DFT results

According to vdW-DF2, Sn5Pb2Si3 (Imm2) has a volume per atom of 35 Å^3/atom.
According to PBE0, Pb2CdBeSe4 (P3m1) has a calculated band gap Eg of 1.8 eV.
According to DFT-PBEsol, Co4Ni2Pd3 (Immm) has a volume per atom of 12 Å^3/atom.
According to DFT-HSE06, Cs2GaH4F (P4/mmm) (in the Cs2AlH4F lattice) has an energy at which optical absorption first reaches 10 per micrometre of 4.620 eV, a reflectivity R(λ = 589 nm) of 7.017 %, a n at 589 nm of 1.721, a 589 nm extinction coefficient of 0.000, a n at 193 nm of 1.809 and a 193 nm extinction coefficient of 0.503.
According to rev-vdW-DF2, SnPtS4 (C2/m) has an electron effective mass of 0.58 mₑ.
According to DFT-r2SCAN, Co3Al2Se6 (R3) (up-up-down magnetic order) (remark: doubtful) has an energy referenced to the solution from a parallel initial spin alignment of -120.9 meV per Co atom.
According to DFT-r2SCAN, Ru5Co2Ni (R-3m) has a density of states N(E) averaged over approximately EF ± 0.2 eV of 1.054 states/eV per atom, a spin polarization near EF of -7.39 % and a largest local spin magnetic moment μ_spin of 2.130 μ_B.
According to DFT-r2SCAN, Ti3NiS6 (R-3) has a volume per atom of 17 Å^3/atom. When it is measured, the volume is 16.95 Å³/atom (diffraction).
According to DFT-HSE06, Ru2CoNi2Al3 (R3m) (+3% [1-100] uniaxial strain, lateral dimensions fixed) (remark: doubtful: the cells may be in different spin or electronic states, so their differences needn't come from the stated change) has a density of states N(E) averaged over approximately EF ± 0.2 eV of 0.244 states/eV per atom, a spin polarization near EF of 0.54 % and a largest local spin magnetic moment μ_spin of 2.382 μ_B.
At the DFT-r2SCAN level, Cd3HgS4 (Amm2) shows an electron effective mass of 0.13 mₑ.
According to DFT-r2SCAN, KGaC2O6 (R-3) (remark: doubtful) has a hole conductivity effective mass (directional harmonic mean) of 4.217 mₑ.
According to PET-OMAD-S (machine-learned potential), Pb3Sn3Se4Te2 (C2/m) has a lowest zone-center optical phonon frequency (negative if imaginary) of -69.26 cm-1.